DFT results

compound; symmetry; system; functional; remark; result; measured
molybdenum diarsenide; C2/m; [001] axis strained uniaxially by +3%; DFT-HSE06; -; volume per atom 16.8 Å³ per atom; unstrained MoAs2 (C2): volume = 16.77 Å³/atom (diffraction)
Ge3SeTe2; P3m1; +2.4% biaxial strain in the (0001) plane; DFT-HSE06; without LO-TO splitting; highest optical phonon frequency at Γ 184 cm-1; -
tellurium disulfide; R-3m; (0001)-plane biaxial strain: -3%, cell clamped out of plane; r2SCAN+D3(BJ); -; softest optical mode frequency at q = 0 (negative if unstable) 76.85 cm-1; -
Ca3WO6; C2/m; +1.5% uniaxial strain along [100]; DFT-r2SCAN; -; volume per atom 13.2 Å³ per atom; unstrained Ca3WO6 (P21/c): volume = 12.91 Å³/atom (diffraction)
dinickel boride; I4/mcm; -; DFT-PBEsol; -; volume per atom 8.5 Å³ per atom; volume = 8.82 Å³/atom (diffraction)
ordered Hf0.5Zr0.25Ti0.25Se2; C2/m; -; r2SCAN+rVV10; -; volume per atom 24.6 Å³ per atom; -
W2CuCS2; P3m1; -; TPSS; -; volume per atom 14.4 Å³ per atom; -
AgSb; I41/amd; -; DFT-HSE06; -; calculated VBM–CBM gap 0.00 eV; -